Calculated properties

formula & symmetry & case & lab value & method & remark & result \\
\hline
Ge$_{3}$Si & P6$_{3}$mc, hexagonal & -2.4% biaxial strain in the (0001) plane, other dimensions held & - & HSEsol & - & computed smallest direct gap 1.185 eV \\
LiHTa2O6 & R3 & at 10 GPa & - & PBE & - & lattice constant a 4.811 Å; lattice constant c 14.01 Å; density 8.264 g/cm³; mean distance to the nearest neighbour 1.732 Å; shortest distance from H to its first shell of neighbours 1.513 Å; longest distance from H to its first shell of neighbours 1.513 Å \\
Ru$_{2}$EuGe & P6$_{3}$/mmc, hexagonal & - & - & PBE+U & - & energy of formation -0.13 eV per atom \\
Cu2NiSn & Cmcm & -1% biaxial strain in the (001) plane & - & LDA & - & density of states within about 0.2 eV of the Fermi level 0.408 states/eV per atom; energy relative to the unstrained cell 2.057 meV/atom; mean in-plane stress, positive in tension -2.416 GPa \\
zinc tin phosphide & P$\bar{4}$m2, tetragonal & - & - & r²SCAN+SOC & - & lowest optical phonon at the zone centre (negative if imaginary) 84.87 cm⁻¹ \\
PtSnSe$_{4}$ & - & two-dimensional crystal & - & r²SCAN & - & ionization potential 5.74 eV \\
wurtzite cadmium selenide & P6$_{3}$mc, hexagonal & - & formation enthalpy = -32.6 kcal/mol, or -0.707 eV/atom (300 K) & PBE+D3(BJ) & - & energy of formation -0.55 eV per atom \\
SnSiGe$_{2}$O$_{8}$ & P$\bar{1}$, triclinic & +1% biaxial strain in the (001) plane, other dimensions held & - & GW (G₀W₀@PBE) & - & computed band gap 3.64 eV \\
V$_{5}$B$_{2}$Si & I4/mcm, tetragonal & +1.6% biaxial strain in the (100) plane & unstrained V5B2Si (I4/mcm): volume = 11.38 Å³/atom (diffraction) & PET-OMat-S (machine-learned potential) & - & volume 11.5 Å³ per atom \\
NbTaN$_{2}$ & Imm2, orthorhombic & +1% uniaxial strain along [001] & - & AM05 & - & computed band gap 0.00 eV \\
TaLi$_{7}$O$_{6}$ & R3, rhombohedral & -1.5% uniaxial strain along [1-100] & - & PBE & - & computed band gap 4.48 eV \\
CoNi3Si8 & Pmmm & at 15 GPa & - & PBEsol & doubtful & density of states within about 0.4 eV of the Fermi level 0.144 states/eV per atom \\
Ti$_{2}$Ni$_{2}$N$_{3}$F$_{3}$ & R3, rhombohedral & -1% biaxial strain in the (0001) plane & - & PBE & - & volume 11.3 Å³ per atom \\
Hf$_{5}$CN$_{4}$ & I4/m, tetragonal & - & - & AM05 & doubtful: it includes the strain energy of another functional's geometry & energy of formation -1.86 eV per atom \\
L12 Pt3Mn & Pm-3m & - & - & MS2 & doubtful & mean Fermi velocity 4.354 10⁵ m/s \\
Hf$_{4}$SSe$_{7}$ & - & two-dimensional crystal & - & HSE06 & - & computed band gap 1.35 eV \\